DFT results

| formula | space group | functional | bulk modulus B [GPa] | measured |
|---|---|---|---|---|
| bcc Fe | Im-3m | DFT-r2SCAN | 177 | bulk modulus = 168.3 GPa (isothermal) |
| Al4Fe3Mn | I4/mmm, tetragonal | DFT-r2SCAN | 118 | - |
| Ba10Sb4O3 | I4/mmm | DFT-r2SCAN | 40 | - |
| Na2PdS2 | Cmc21 | r2SCAN+rVV10 | 46 | - |
| NiMnSb2 | P-3m1, trigonal | DFT-r2SCAN | 78 | - |
| Mg4TeSe2S | P-4m2, tetragonal | r2SCAN+rVV10 | 49 | - |
| FeMn3Sc2 | Cmcm, orthorhombic | DFT-r2SCAN | 76 | - |
| Ir4Fe | I4/m, tetragonal | DFT-r2SCAN | 320 | - |
| As2TeSe2 | C2/m, monoclinic | r2SCAN+rVV10 | 27 | - |
| pyrochlore In2Mn2O7 | - | DFT-r2SCAN | 224 | bulk modulus = 240 GPa (powder, high-pressure X-ray diffraction) |
| HgZnS2 | R3m | r2SCAN+rVV10 | 69 | - |
| B33 HfPt | Cmcm | DFT-r2SCAN | 190 | - |